Calculated properties

HSE06 hybrid DFT gives eta-UO$_{3}$ (+1.8% shear strain between [100] and [010]) a calculated E$_{g}$^dir of 3.834 eV. Experiment gives unstrained UO3 (P21) a band gap of 2.17 eV (experimental value quoted from Idriss). SCAN gives ScIrCoGe (F-43m) (at 20 GPa) a magnetic moment of 0.25 μB/atom. DFT (PBEsol) predicts that PtCu$_{3}$RuTa (Cm, No. 8) (Cm order with 42% unlike pairs) has a cell volume per atom of 13.3 Å³/atom. PET-OMat-S (machine-learned potential) gives CoWSb2 (P63/mmc) an elastic constant C$_{44}$ of 106.0 GPa, an isotropic Poisson ratio (VRH) of 0.328, a polycrystalline longitudinal sound velocity of 4.335 km/s, a S-wave velocity of the polycrystalline material of 2.193 km/s and a Debye temperature derived from elastic moduli of 276.2 K. MACE-MPA-0 (machine-learned potential) gives Ga$_{6}$NP$_{4}$As (P3m1, No. 156) (remark: without LO-TO splitting) a highest Γ-point phonon frequency of 507 1/cm. optPBE-vdW predicts that Mn$_{2}$HfP$_{2}$ (I4/mmm, No. 139) has a cell volume per atom of 13.3 Å³/atom. MACE-MPA-0 (machine-learned potential) predicts that Pb$_{4}$CdTe$_{5}$ (I4/mmm, No. 139) has a bulk modulus B$_{0}$ of 38 GPa. SG4 gives ReWNb$_{2}$S$_{8}$ (Pmm2, No. 25) (Pmm2 order with 57% unlike pairs) a calculated energy band gap of 0.00 eV.